Calculated properties

| Crystal | Space group | System | Method | Remark | Result | expt. |
|---|---|---|---|---|---|---|
| monoclinic LiAsSe2(110) slab | C2/m | 21.6 Å film | HSE06@PBE | doubtful: the cells may differ in a second way, such as a distortion that only some of them made, so their differences needn't come from the stated change | theoretical min. direct gap 0.665 eV | bulk LiAsSe2 (Cc): band gap = 1.11 eV (powder) |
| monoclinic CoNiAl2 | P21 | - | PBEsol | - | V/N 11.9 A^3/atom | - |
| orthorhombic Mn2GaAl(110) slab | Pmmm | 10.9 Å film | r2SCAN | - | maximum spin magnetic moment on a single atom 3.554 μ_B | - |
| orthorhombic LaScO3 | Pnma | Ti substituting for Sc, 12.5% Ti | PBEsol | - | net spin magnetic moment per cell 1 μ_B; maximum spin magnetic moment on a single atom 0.499 μ_B | - |
| tetragonal LaCoSi | P4/nmm | neutral H interstitial defect, 24-atom cell | PBEsol | - | largest displacement of a host atom 0.051 angstrom | - |
| rhombohedral TaMoS2Se2 | R3m | neutral Se monovacancy (next to 3 Ta), 24-atom cell | r2SCAN+D3(BJ) | - | N(E) within ~0.4 eV of EF 0.188 states/eV per atom | - |
| rhombohedral PbSnSeTe(11-20) slab | R3m | 8.8 Å film | PET-MAD-S 1.6 (machine-learned potential) | - | surface energy per unit area 0.23 J/m² | - |
| hexagonal Co2PBr(11-20) slab | P-6m2 | 9.6 Å film | LDA | - | WF 5.47 eV | - |
| cubic Y3ScPt4Bi4 | P-43m | - | PBEsol | - | mass density 11.13 g/cm³; average distance from each atom to its closest neighbor 2.836 angstrom; cell length a 6.601 angstrom; Y–neighbour distance averaged over the 4 closest atoms 2.882 angstrom; Sc–neighbour distance averaged over the 4 closest atoms 2.789 angstrom | - |
| In2AlGa3Se4S2 | - | sheet | PBEsol | doubtful | ionisation energy 5.85 eV | - |
| orthorhombic In2AlAs3(010) slab | Imm2 | 12.6 Å film | HSE06@PBE | - | electron affinity χ 3.72 eV | - |
| trigonal ScGe2SbS5 | P3m1 | free-standing 2D crystal, 1 layer | r2SCAN | doubtful | ionisation energy 6.57 eV | - |